First-principles data

According to DFT (PBE), GeLiNi (Pnma, no. 62) has a largest on-site spin moment of 0.000 μ_B.
At the DFT (PBE) level, H4HfV2 (I41/a, no. 88) shows a density of states within about 0.4 eV of the Fermi energy of 0.487 states/eV per atom.
According to DFT (PBE), Ge4NiPd3 (Pm, no. 6) (at 5 GPa) has an average volume per atom of 15.5 Å³/atom.
At the SevenNet-0 (machine-learned potential) level, FeMnNi (P3m1, no. 156) shows an E_f of 0.00 eV/atom.
According to PBE+D4, In3Lu (Pm-3m, no. 221) has a ⟨vF⟩ of 7.978 10⁵ m/s.
According to DFT (r2SCAN), ordered Cd0.4Zn0.6Se0.4Te0.6 (Cm, no. 8) has a hole effective mass mh* harmonically averaged over directions of 0.237 m0.
According to DFT (PBE), TaMo2C3 (P-6m2) (+1.6% uniaxial strain along [0001], other dimensions held) has a mean nearest-neighbour distance of 2.218 Å, a shortest Ta–neighbor distance in the first coordination shell of 2.253 Å and a longest Ta bond length in the first coordination shell of 2.309 Å.
According to DFT (PBE), ordered Ge0.375Si0.625 (Pm, no. 6) has an average volume per atom of 21.5 Å³/atom.
According to DFT (r2SCAN), 1T-TiSe2 (P-3m1) (+0.75% biaxial strain in the (0001) plane) has a density of states within about 0.2 eV of the Fermi energy of 0.229 states/eV per atom and a ⟨vF⟩ of 3.749 10⁵ m/s.
In the lab, ZrS2 (hexagonal, P-3m1) shows a formation enthalpy of -577.4 kJ/mol, or -1.995 eV/atom (298 K). According to DFT (PBEsol), zirconium disulfide (ZrS2) (P21/c, no. 14) has an E_f of -1.58 eV/atom.
At the PBE+D3(BJ) level, ordered LaCl1.5I1.5 (Amm2, no. 38) (+0.75% uniaxial strain along [100]) shows a longest I bond length in the first coordination shell of 3.899 Å and an avg. transverse strain εT of -0.169 %.
At the r2SCAN+D3(BJ) level, BiSbTe3 (P3m1, no. 156) (+3% uniaxial strain along [11-20]) shows an average volume per atom of 34.1 Å³/atom.
Experiment gives ZrCl (R-3m) a volume of 22.37 Å³/atom (diffraction). At the PBE+D3(BJ) level, zirconium monochloride (ZrCl) (F-43m, no. 216) shows an average volume per atom of 23.4 Å³/atom.
According to PET-OMAD-S (machine-learned potential), ordered Ta0.6Nb0.4C (C2/m, no. 12) has an average volume per atom of 11.0 Å³/atom.
At the DFT (LDA) level, FeMn3Si4 (R3, no. 146) shows an average volume per atom of 10.8 Å³/atom.
According to DFT (PBEsol), Cd3Se2Te (P3m1, no. 156) (+3% biaxial strain in the (0001) plane, other dimensions held) has a strain energy of 17.12 meV per atom and an average of the two in-plane principal stresses (tension taken as positive) of 2.848 GPa.